| Crystal | Space group | Case | Functional | Remark | Result | measured |
|---|---|---|---|---|---|---|
| Sn2GeSeTe2 | P3m1 | - | DFT (PBEsol) | - | formation enthalpy -0.26 eV atom⁻¹ | - |
| orthorhombic sodium fluoroborate | - | (001)-oriented surface, 6.9 Å slab | DFT (PBE) | - | ionization potential 9.22 eV | - |
| CoPtSi4 | R-3m | (11-20)-oriented surface, 3.9 Å slab | SevenNet-l3i5 (machine-learned potential) | - | surface energy 1.31 J/m^2 | - |
| In2PBr | Pmn21 | - | DFT (PBEsol) | doubtful | ⟨ε∞⟩ 12.92; mean long-wavelength refractive index 3.595 | - |
| GaBP2 | P-4m2 | Mg substituting for Ga, 1 in 8 | r2SCAN meta-GGA | - | calculated max. energy gap near EF 0.655 eV; calculated E_LUMO − E_HOMO 0.000 eV | - |
| KSnAs | P63mc | - | r2SCAN meta-GGA | - | calculated band gap 0.68 eV | band gap = 0.65 eV (powder, diffuse reflectance) |
| lead-tin yellow type I (Pb2SnO4) | P42/mbc | aluminum incorporated on the tin sublattice (Al_Sn), 1 in every 4 substituted | DFT (PBE) | - | calculated max. energy gap near EF 2.169 eV; calculated E_LUMO − E_HOMO 0.000 eV | - |
| VMoN2 | P-3m1 | - | PET-OMat-S (machine-learned potential) | - | cell volume per atom 9.4 Å³/atom | - |